DFT results

## cubic TaBaO₃ (Pm3̄m)
r²SCAN results
volume: 14 Å³ per atom

## monoclinic ordered In₀.₅Ga₁.₅O₃ (Cm), +0.8% uniaxial strain along [001]
GFN1-xTB (tight binding) results
volume: 12 Å³ per atom

## trigonal ZnHgSTe (P3m1), +1.5% biaxial strain in the (0001) plane
revPBE results
volume: 30 Å³ per atom

## Ruddlesden-Popper Sr2HfO4 (I4/mmm)
SevenNet-0 (machine-learned potential) results
volume: 16 Å³ per atom

## tetragonal ordered Cd₀.₅Zn₀.₅Te (P4̄m2), -2% biaxial strain in the (001) plane
revTPSS results
volume: 31 Å³ per atom

## In2SeS (R3m)
vdW-DF-cx results
volume: 27 Å³ per atom

## trigonal Al₁₂CuAgIr₂ (P3m1), at 15 GPa
r²SCAN results
volume: 14 Å³ per atom

## zinc blende Si₀.₅Ge₀.₅ (F4̄3m), +2.4% biaxial strain in the (110) plane
Tersoff (force field) results
volume: 22 Å³ per atom

## trigonal magnesium silicon nitride (MgSiN₂) (P3m1), +1.5% biaxial strain in the (0001) plane
PBE results
volume: 11 Å³ per atom

## tetragonal Cu₄RbS₃ (P4/mmm)
r²SCAN results
volume: 18 Å³ per atom

## orthorhombic ZnCdSeTe (Pmm2), +2% biaxial strain in the (001) plane
Stillinger-Weber (force field) results
volume: 29 Å³ per atom

## rhombohedral cesium magnesium chloride (CsMgCl₃) (R3̄m)
SevenNet-0 (machine-learned potential) results
volume: 29 Å³ per atom

## tetragonal Ag₂KSbS₄ (I4̄2m)
vdW-DF-C09 results
remark: doubtful: it relaxed to a cell whose proportions differ from the given one's by over 8%
volume: 25 Å³ per atom
observed: volume = 25.01 Å³/atom (diffraction)

## tetragonal AlNaTe₂ (I4/mcm), at 1 GPa
SevenNet-0 (machine-learned potential) results
volume: 29 Å³ per atom

## MoP (P-6m2), -3% biaxial strain in the (10-10) plane
r²SCAN results
volume: 14 Å³ per atom
observed: unstrained MoP (P-6m2): volume = 14.35 Å³/atom (diffraction)

## cubic magnesium antimonide (Mg₃Sb₂) (Pn3̄m)
PBEsol results
volume: 29 Å³ per atom
observed: Mg3Sb2 (P-3m1): volume = 26.18 Å³/atom (diffraction)

## trigonal InSbNAs (P3m1)
r²SCAN results
volume: 23 Å³ per atom

## trigonal ZrSi₅C₆ (P3m1)
GFN1-xTB (tight binding) results
volume: 12 Å³ per atom

## orthorhombic InSc₆N₇ (Immm), at 6 GPa
LDA results
volume: 11 Å³ per atom

## rhombohedral ordered Sn₀.₅Ge₀.₅S (R3̄m)
PBEsol results
volume: 21 Å³ per atom

## tetragonal ordered MnCd₀.₅Zn₀.₅ (P4/mmm)
PBE results
remark: doubtful
volume: 15 Å³ per atom

## Al2PAs (R3m)
r²SCAN results
volume: 22 Å³ per atom

## orthorhombic NbVO₄ (Cmmm)
PBEsol results
volume: 11 Å³ per atom

## hexagonal Sn₃Pt₂ (P6₃/mmc)
PET-OMAD-S (machine-learned potential) results
volume: 21 Å³ per atom
observed: volume = 21.08 Å³/atom (diffraction)

## WMoO6 (P4cc), -2% biaxial strain in the (110) plane
PET-OMat-S (machine-learned potential) results
volume: 13 Å³ per atom

## β-tridymite SiO2 (P63/mmc), -2% uniaxial strain along [1-100]
Tersoff (force field) results
volume: 18 Å³ per atom
observed: unstrained SiO2 (P63/mmc): volume = 15.23 Å³/atom (diffraction)

## trigonal ordered GaTe₀.₅Se₀.₅ (P3m1), at 2 GPa
r2SCAN+D3(BJ) results
volume: 26 Å³ per atom

## rhombohedral NbNa₂SbO₆ (R3̄), R-3 order with 0% unlike pairs
MACE-MPA-0 (machine-learned potential) results
volume: 14 Å³ per atom

## orthorhombic Ta₃As₅ (Pmmm), at 4 GPa
r²SCAN results
volume: 17 Å³ per atom

## TiCu3O4 (P2/m)
r²SCAN results
volume: 11 Å³ per atom

## monoclinic V₂CoS₂Se₂ (Cm), +1% biaxial strain in the (001) plane
PET-OMat-S (machine-learned potential) results
volume: 16 Å³ per atom

## rhombohedral TaBiBa₂S₆ (R3̄)
PET-OMat-S (machine-learned potential) results
volume: 27 Å³ per atom